Simulation summary

stannite Ag2CdSnSe4, tellurium substituting for selenium, 1/20 substitution | HSE06 | lattice constant a 6.040 Å | cell parameter along the c axis 12.52 Å | mean dopant–neighbour distance over the 4 closest atoms 2.778 Å | volume change per atom 0.968 %
La2PTe (R-3m) | r2SCAN | lattice constant a 4.377 Å | cell parameter along the c axis 22.34 Å
Zr2TiGa2 (C2/m) | r2SCAN | lattice constant a 6.965 Å | lattice parameter b 8.390 Å | cell parameter along the c axis 3.932 Å
Co3Pd2 (P-6m2) | PBEsol | lattice constant a 2.612 Å | cell parameter along the c axis 20.80 Å
TiPt3Se8 (P-3m1) | r2SCAN+D3(BJ) | lattice constant a 3.687 Å | cell parameter along the c axis 21.87 Å
YSc2Al3N6 (P-3m1), carbon substituting for nitrogen (next to 6 Al), 1/24 substitution | PBEsol | lattice constant a 3.083 Å | cell parameter along the c axis 15.02 Å | mean dopant–neighbour distance over the 6 closest atoms 2.131 Å | volume change per atom 0.619 %
Cd4HgSTe4 (R3m), Br substituting for S, 1 in 4 | r2SCAN | lattice constant a 4.602 Å | cell parameter along the c axis 55.54 Å | mean dopant–neighbour distance over the 4 closest atoms 3.024 Å | volume change per atom 2.254 %
La2Sc2Ge2N (I4/mmm) | r2SCAN | lattice constant a 4.407 Å | cell parameter along the c axis 15.99 Å | density 5.637 g/cm³ | mean nearest-neighbour distance 2.557 Å | average distance between N and its 4 nearest neighbours 2.203 Å
La8As4PSe3 (R-3m), strontium substituting for lanthanum (next to 3 As and 3 Se), 1/16 substitution | r2SCAN | lattice constant a 8.712 Å | cell parameter along the c axis 21.31 Å | mean dopant–neighbour distance over the 6 closest atoms 3.118 Å | volume change per atom 0.485 %
KBaSb (P63/mmc) | HSE06 | lattice constant a 6.031 Å | cell parameter along the c axis 7.434 Å | density 4.229 g/cm³ | mean nearest-neighbour distance 3.560 Å | shortest interatomic contact 3.482 Å
La4Au3Ag (Pm), cadmium substituting for silver, 1/4 substitution | r2SCAN | lattice constant a 5.974 Å | lattice parameter b 4.893 Å | cell parameter along the c axis 7.661 Å | mean dopant–neighbour distance over the 9 closest atoms 3.235 Å | volume change per atom 0.523 %
Cs2VF4 (I4/mmm) | HSE06 (remark: not the ground state) | lattice constant a 4.288 Å | cell parameter along the c axis 14.91 Å | density 4.758 g/cm³ | mean nearest-neighbour distance 2.372 Å | shortest interatomic contact 2.082 Å
Mg2Cd4Se3Te3 (Cm), In substituting for Mg (next to 3 Se and 1 Te), 1 in 6 | r2SCAN | lattice constant a 16.53 Å | lattice parameter b 4.485 Å | cell parameter along the c axis 10.63 Å | mean dopant–neighbour distance over the 4 closest atoms 2.829 Å | volume change per atom 1.406 %
MgZnS2 (Pmn21), cadmium substituting for zinc, 1/16 substitution | r2SCAN | lattice constant a 3.920 Å | lattice parameter b 6.827 Å | cell parameter along the c axis 6.364 Å | mean dopant–neighbour distance over the 4 closest atoms 2.523 Å | volume change per atom 0.904 %
MnCuGa (P63/mmc), iron substituting for copper, 1/12 substitution | PBEsol | lattice constant a 4.082 Å | cell parameter along the c axis 5.236 Å | mean dopant–neighbour distance over the 11 closest atoms 2.554 Å | volume change per atom -0.582 %
Mg2WPd9 (P4/mmm), mercury substituting for magnesium, 1/8 substitution | r2SCAN | lattice constant a 3.909 Å | cell parameter along the c axis 11.93 Å | mean dopant–neighbour distance over the 12 closest atoms 2.837 Å | volume change per atom 0.591 %
rock salt ZrN (Fm-3m), lutetium substituting for zirconium, 1/27 substitution | r2SCAN | lattice constant a 4.590 Å | mean dopant–neighbour distance over the 6 closest atoms 2.311 Å | volume change per atom 0.288 %
orthorhombic InS (Pnnm) | PBEsol | lattice constant a 4.359 Å | lattice parameter b 10.70 Å | cell parameter along the c axis 3.951 Å; vs observed: a = 4.443, b = 10.642, c = 3.94 Å (diffraction, on the paper's own axes)
Cd3HgZn2S6 (P3m1), aluminum substituting for cadmium (site 1 of 3), 1/12 substitution | r2SCAN | lattice constant a 4.019 Å | cell parameter along the c axis 20.02 Å | mean dopant–neighbour distance over the 4 closest atoms 2.287 Å | volume change per atom -0.508 %
ScInSnF6 (P3) | rVV10 | lattice constant a 6.036 Å | cell parameter along the c axis 4.864 Å | density 4.246 g/cm³ | mean nearest-neighbour distance 2.125 Å | avg. interlayer spacing 4.864 Å
Ta2PdS6 (C2/m), vanadium substituting for tantalum, dopant: V, 25% | r2SCAN+D3(BJ) | lattice constant a 11.81 Å | lattice parameter b 3.226 Å | cell parameter along the c axis 9.882 Å | mean dopant–neighbour distance over the 7 closest atoms 2.422 Å | volume change per atom -2.448 %
D024 TiPd3, bismuth substituting for titanium (site 2 of 2), 1/12 substitution | r2SCAN | lattice constant a 5.534 Å | cell parameter along the c axis 9.029 Å | mean dopant–neighbour distance over the 12 closest atoms 2.852 Å | volume change per atom 1.415 %
Ca3NTe (R-3m), Br substituting for Te, 1 in 7 | r2SCAN | lattice constant a 6.906 Å | cell parameter along the c axis 8.451 Å | volume change per atom 1.506 %
CrIr2Rh (I4/mmm) | r2SCAN | lattice constant a 3.799 Å | cell parameter along the c axis 7.572 Å